DFT results

Task: estimate the HSE06+D3 result for RuO4 in C2/c.
Answer: cell volume per atom 16.4 A^3/atom

Q: What does PET-OMat-S (machine-learned potential) give for Al1 Cu1 Te8 V4 in P4̄2m, #111?
A: The cell volume per atom is 31.1 A^3/atom.

Q: What does r²SCAN+D3(BJ) give for C₁₄H₁₂O₈S₄ in P1̄, #2?
A: The harmonic average of the effective mass of holes over crystal directions is 2.204 m₀.

Q: What does PBEsol give for Mg3 S2 Se4 Zn3 in P3m1, #156 (at 4 gigapascals)?
A: The calculated band gap E_g is 1.94 eV.

Task: estimate the r²SCAN result for NbAs2 in C2/m (-3% biaxial strain in the (100) plane, other dimensions held).
Answer: mean nearest-neighbour distance 2.569 Å, shortest bond length from As to its first coordination sphere 2.411 Å and longest As bond length in the first coordination shell 3.061 Å

Q: What does evGW@r²SCAN give for O8 Sb2 Sr3 in R3̄m, #166 (+2% (0001) biaxial strain)?
A: The calculated band gap E_g is 5.64 eV.

Q: What does HSE03 give for barium metasilicate in R3̄m, #166 (+1.5% (0001) biaxial strain, out-of-plane dimension fixed)?
A: The calculated smallest direct gap is 4.960 eV.

Task: estimate the r²SCAN result for Ag2 Al1 in Pmmn, #59 (-0.5% (001) biaxial strain).
Answer: cell volume per atom 16.6 A^3/atom

Q: What does optB86b-vdW give for CrSi2-type tantalum digermanide?
A: The cell volume per atom is 16.4 A^3/atom.
Measurements on it find a volume of 15.79 Å³/atom (diffraction).

Task: estimate the r²SCAN result for Al3 In1 Ir4 Rh4 Zn4 in P4̄2m, #111.
Answer: ΔE_f -0.64 eV/atom

Task: estimate the PBEsol result for Cl4 Cu2 Mg1 in Aem2, #39 (at 2 gigapascals).
Answer: cell volume per atom 20.1 A^3/atom

Q: What does HSE06 give for Ir2 Sb2 V1 Y1 in Pmn2₁, #31?
A: The cell volume per atom is 20.5 A^3/atom.

Q: What does evGW0@PBEsol give for Ba1 O3 Pb2 in C2/c, #15 (at 2 gigapascals)?
A: The optical absorption threshold at 10 per micron is 3.209 eV, the reflectance R at λ = 589 nm is 17.61 %, the refractive index n (λ = 589 nm) is 2.446, the extinction coefficient k at 589 nm is 0.000, the refractive index n (λ = 193 nm) is 1.864 and the extinction coefficient k at 193 nm is 1.403.

Task: estimate the TASK result for C1 Cu1 N1 O1 in Cm, #8 (uniaxially strained by +2.4% along [010]) (remark: doubtful).
Answer: conduction-band effective mass 2.04 m₀

Task: estimate the r²SCAN result for Ag3 Ir1 Ru4 in P3m1, #156.
Answer: density of states within about 0.2 eV of the Fermi energy 0.691 states/eV per atom

Q: What does r²SCAN give for Ba2CdSeO6 in Fm-3m (remark: doubtful)?
A: The harmonic average of the effective mass of holes over crystal directions is 1.508 m₀.

Q: What does r²SCAN give for As2 Cd2 Sb2 Si1 Sn1 in P1, #1?
A: The ΔE_f is -0.10 eV/atom.

Q: What does r²SCAN+rVV10 give for Ge1 In1 S3 in P3̄1m, #162?
A: The cell volume per atom is 22.5 A^3/atom.

Task: estimate the LDA+SOC result for MnCu2Ga in P4/mmm (remark: not the ground state; doubtful: it includes the strain energy of another functional's geometry).
Answer: E − E(Fm3̄m) 2.59 meV per atom

Task: estimate the HSE06 result for Ba1 Sn5 in P6/mmm, #191.
Answer: cell volume per atom 30.1 A^3/atom

Task: estimate the HLE17 result for Fe1 Ir1 Ni1 V1 in Pmmm, #47 (+1% (001) biaxial strain, out-of-plane dimension fixed) (remark: doubtful).
Answer: density of states within about 0.2 eV of the Fermi energy 0.674 states/eV per atom, average Fermi velocity 3.879 10⁵ m/s, spin polarization ratio near the Fermi energy -56.94 % and max. atomic spin moment m_s 2.894 μ_B

Q: What does PBEsol give for Co1 Cu8 Ir1 Nb2 in P4̄m2, #115 (in the Nb₂CoIrNi₈ lattice) (remark: doubtful)?
A: The density of states within about 0.4 eV of the Fermi energy is 0.423 states/eV per atom.

Task: estimate the HSE06 result for Sr2Bi2O7 in C2/m.
Answer: density ρ 5.484 g/cc, mean nearest-neighbour distance 2.066 Å, a-axis length 7.226 Å, unit-cell edge length b 10.59 Å, unit cell dimension c 5.702 Å and conventional-cell β 101.8 deg

Task: estimate the OFR2 result for Ni4 Pt1 Sr1 in P6̄m2, #187.
Answer: calculated band gap E_g 0.00 eV